Calculated properties

| Formula | Symmetry | Case | Method | Remark | Result | experiment |
|---|---|---|---|---|---|---|
| URhGa5 | P4/mmm | +2.4% uniaxial strain along [100] | PBEsol | without LO-TO splitting | highest optical phonon frequency at Γ 259 1/cm | - |
| Ru2La3Si3 | #12 | - | r2SCAN | - | ΔE_f -0.6 eV/atom | - |
| V4W4Ta | #139 | - | SevenNet-0 (machine-learned potential) | - | B_0 242 GPa | - |
| Zr2Si | #189 | - | LAK | doubtful: it includes the strain energy of another functional's geometry | total energy with respect to the P4/nmm structure -101.7 meV/atom | - |
| HfIn2CdO6 | #187 | - | LDA | - | volume per atom 13 Å^3/atom | - |
| Al2PN | #38 | - | r2SCAN | - | median energy of optical transitions 5.046 eV | - |
| Zn6Fe | #225 | under biaxial strain of +1% in the (111) plane | r2SCAN | - | DOS near E_F (about ±0.2 eV) 0.304 states/eV per atom; spin polarisation near the Fermi level 12.94 %; strain energy per atom 1.787 meV/atom; half-trace of the in-plane stress tensor (compression negative) 1.811 GPa | - |
| SnZr2C | #194 | in the Zr2GeC lattice | MACE-MPA-0 (machine-learned potential) | - | second-order elastic constant C44 141.6 GPa; Voigt-Reuss-Hill Poisson ratio ν_VRH 0.310; polycrystalline longitudinal elastic wave velocity v_l 7.031 km s⁻¹; polycrystalline transverse sound velocity 3.690 km s⁻¹; Debye temperature from elastic wave velocities 482.8 K | - |
| Mn3PtPdNi7 | Pmmm | at 1.5 GPa | SOGGA | - | magnetic moment 1.2 μB/atom | - |
| Pd2HfSe6 | #12 | - | PET-OMAD-S (machine-learned potential) | doubtful: it includes the strain energy of another functional's geometry | ΔE_f -0.6 eV/atom | - |
| Sc2SrS4 | #97 | - | HSE06 | - | volume per atom 26 Å^3/atom | Sc2SrS4 (Pnma): volume 21.44 Å³/atom (diffraction) |
| Co2Mn3 | #15 | - | BEEF-vdW | - | calculated energy band gap 0.0 eV | - |
| TaLa3S7 | #63 | +3% (001) biaxial strain, out-of-plane dimension fixed | r2SCAN | - | strain energy per atom 19.22 meV/atom; half-trace of the in-plane stress tensor (compression negative) 4.040 GPa | - |
| NiCrSi | #62 | collinear uudd ordering | PBEsol | - | magnetic moment 0.0 μB/atom | - |
| IrCo2PtAl4 | R-3m | - | HISS | - | magnetic moment 0.3 μB/atom | - |
| Al4PtNiCo10 | #44 | uniaxially strained by -3% along [100] | PBEsol | - | magnetic moment 0.8 μB/atom | - |
| Al6N4PAs | #156 | - | r2SCAN | - | mass density 3.317 g/cm^3; nearest-neighbor distance averaged over all atoms 1.985 Å; lattice parameter along the a axis 3.352 Å; c 16.66 Å; d_avg (Al site to first-shell neighbours) 2.030 Å | - |
| Sc2PSb | P63/mmc | - | PBEsol | - | second-order elastic constant C33 134.4 GPa; second-order elastic constant C44 74.94 GPa; Voigt-Reuss-Hill Poisson ratio ν_VRH 0.309; polycrystalline longitudinal elastic wave velocity v_l 5.286 km s⁻¹; polycrystalline transverse sound velocity 2.780 km s⁻¹; Debye temperature from elastic wave velocities 335.1 K | - |
| GeSi5N8 | #216 | - | LDA (VWN) | - | calculated min. direct gap 3.459 eV | - |
| SnScN | #187 | under 10 GPa | r2SCAN | - | volume per atom 16 Å^3/atom | - |
| C10H10F4N2Zn | #14 | - | r2SCAN+D3(BJ) | - | mass density 1.961 g/cm^3; nearest-neighbor distance averaged over all atoms 1.226 Å; lattice parameter along the a axis 6.958 Å; cell length b 17.54 Å; c 8.808 Å; lattice angle β of the conventional cell 109.2 ° | - |
| Al3NiCoIrZr3 | #174 | under biaxial strain of +3.6% in the (0001) plane | SevenNet-0 (machine-learned potential) | - | volume per atom 17 Å^3/atom | - |
| Sr2WAgO6 | C2/m | - | r2SCAN | - | DOS near E_F (about ±0.2 eV) 0.296 states/eV per atom | - |
| MgZn3S3Te | R3m | - | PET-OMat-S (machine-learned potential) | - | second-order elastic constant C44 24.26 GPa; Voigt-Reuss-Hill Poisson ratio ν_VRH 0.289; polycrystalline longitudinal elastic wave velocity v_l 4.757 km s⁻¹; polycrystalline transverse sound velocity 2.593 km s⁻¹; Debye temperature from elastic wave velocities 302.2 K | - |